Computed values

At the DFT (PBE) level, ordered Ge0.5Si0.5O2 (P6_3, hexagonal) (ordered P3 structure with 100% unlike-atom pairs) shows a computed band gap of 4.19 eV. At the HSE06 hybrid DFT level, CaTe (Fm-3m, cubic) (constrained to the SrTe lattice) shows a computed band gap of 2.65 eV. Experiment gives unstrained CaTe (Fm-3m) an optical gap of 4.1 eV. According to r2SCAN+rVV10, ordered CdSe0.5Te0.5 (R-3m, rhombohedral) has a density of states within about 0.2 eV of the Fermi level of 0.244 states/eV per atom, a mean Fermi velocity of 4.189 10⁵ m/s and an energy relative to the P4/nmm structure of -1.00 meV/atom. At the r2SCAN meta-GGA level, TaSbO5 (Cmmm) shows a mean electron effective mass of 0.38 m_e. According to PET-OMAD-S+D3(BJ) (machine-learned potential), HfSSe (P3m1, trigonal) (uniaxial strain ∥ [1-100]: -0.75%) has a volume of 21.3 Å³/atom. At the r2SCAN meta-GGA level, ScCu2InO4 (C2/m, monoclinic) (ε_biax = +1% in the (010) plane) shows an energy relative to the unstrained cell of 2.302 meV/atom and a mean in-plane stress, positive in tension of 2.996 GPa. According to DFT (PBE), rhombohedral MoS2 has a computed smallest direct gap of 1.751 eV. According to DFT (PBE), TiGe2N4 (R3m) has a volume of 10.6 Å³/atom. According to PBE+U, EuPt2C2 (Fddd) has a net magnetic moment of 1.39 μB/atom. At the PET-OMat-S (machine-learned potential) level, GeSnO3 (Amm2, orthorhombic) shows a lowest optical phonon at the zone centre (negative if imaginary) of -218.7 cm⁻¹. According to DFT (PBE), Na2PdO6 (R-3, rhombohedral) (remark: doubtful: the gap is so narrow that the bands may be crossed or inverted) has a computed band gap of 0.03 eV. At the CHGNet 0.3.0 (machine-learned potential) level, orthorhombic ZnGeN2 (uniaxial strain ∥ [010]: +3%) shows an energy relative to the unstrained cell of 4.271 meV/atom and a uniaxial stress, positive in tension of 3.814 GPa.